| Compound | Space group | System | Method | Remark | Result | expt. |
|---|---|---|---|---|---|---|
| Cu2SiO3 | Cmc21 | - | r2SCAN+D3(BJ)-ATM | - | theoretical largest Eg near the Fermi energy 1.641 eV; theoretical gap between the highest occupied and lowest unoccupied levels 1.641 eV | - |
| La2TaN3O | Immm | V_N⁰ (next to 2 Ta), supercell of 35 atoms | r2SCAN | - | theoretical largest Eg near the Fermi energy 1.086 eV; theoretical gap between the highest occupied and lowest unoccupied levels 0.000 eV | - |
| Y6NiI10 | P-1 | Ti substituting for Y (site 1 of 3), 1 in 12 | PBEsol0 | - | theoretical largest Eg near the Fermi energy 1.532 eV; theoretical gap between the highest occupied and lowest unoccupied levels 1.532 eV; total magnetic moment per cell 1 Bohr magnetons; highest spin magnetic moment among all atomic sites 1.104 Bohr magnetons | - |
| ZrMo2O8 | C2/c | - | HSE06 | - | theoretical largest Eg near the Fermi energy 4.352 eV; theoretical gap between the highest occupied and lowest unoccupied levels 4.352 eV | - |
| TiS2 | I4/m | V_S⁰ (site 1 of 2), supercell of 36 atoms | HSE06 | doubtful: the moment doesn't fit the electron count, so bands are partly filled on this k-mesh | theoretical largest Eg near the Fermi energy 0.412 eV; theoretical gap between the highest occupied and lowest unoccupied levels 0.000 eV; total magnetic moment per cell 1 Bohr magnetons; highest spin magnetic moment among all atomic sites 0.526 Bohr magnetons | undoped TiS2 (C6 (CdI2 type), P-3m1): optical gap = 0.7 eV (298 K, near-stoichiometric, slightly Ti-rich) |
| LiH2AsOF6 | Imma | V_F⁰ (site 1 of 2), supercell of 44 atoms | AM05 | - | theoretical largest Eg near the Fermi energy 1.947 eV; theoretical gap between the highest occupied and lowest unoccupied levels 0.743 eV | - |
| MgCd2STe2 | P3m1 | Hg_Cd (next to 3 S and 1 Te), 1 of 8 replaced | r2SCAN | - | theoretical largest Eg near the Fermi energy 0.664 eV; theoretical gap between the highest occupied and lowest unoccupied levels 0.664 eV | - |
| FrVN2 | Fd-3m | Nb_V, 1 of 8 replaced | r2SCAN+SOC | - | theoretical largest Eg near the Fermi energy 0.829 eV; theoretical gap between the highest occupied and lowest unoccupied levels 0.829 eV | - |
| TiSn3S4Se4 | C2 | Cu_i⁰, supercell of 24 atoms | HSE06 | - | theoretical largest Eg near the Fermi energy 0.694 eV; theoretical gap between the highest occupied and lowest unoccupied levels 0.000 eV | - |
| Cu3Ga3Se2Te4 | Cc | P_Se (site 1 of 2), 1 of 4 replaced | HSE06 | doubtful: the k-mesh, or the interpolation on it, may be too coarse | theoretical largest Eg near the Fermi energy 1.144 eV | - |
| ordered Rb0.5K0.5SrI3 | R3 | Ar_i⁰, supercell of 30 atoms | PBE0-1/3 | - | theoretical largest Eg near the Fermi energy 6.388 eV; theoretical gap between the highest occupied and lowest unoccupied levels 6.388 eV | - |
| UB2O6 | - | neutral O vacancy (next to 1 U) in a sheet, 27-atom cell | HSE06 | doubtful | theoretical largest Eg near the Fermi energy 2.315 eV; total magnetic moment per cell 2 Bohr magnetons | - |
| In4GaAl2As7 | Cm | - | HISS | - | theoretical largest Eg near the Fermi energy 1.467 eV; theoretical gap between the highest occupied and lowest unoccupied levels 1.467 eV | - |
| scheelite-type SrMoO4 | I4_1/a | Ba_Sr, 1 of 8 replaced | DD-r2SCANH | - | theoretical largest Eg near the Fermi energy 6.686 eV; theoretical gap between the highest occupied and lowest unoccupied levels 6.686 eV | - |
| Bi3SbTe6 | P2_1/m | Sn_Bi (site 2 of 3), 1 of 12 replaced | LDA | - | theoretical largest Eg near the Fermi energy 0.303 eV; theoretical gap between the highest occupied and lowest unoccupied levels 0.000 eV | - |
| zircon (ZrSiO4) | - | - | TM | - | theoretical largest Eg near the Fermi energy 4.779 eV; theoretical gap between the highest occupied and lowest unoccupied levels 4.779 eV | band gap = 7.1 eV (estimate from synchrotron-excited luminescence spectra) |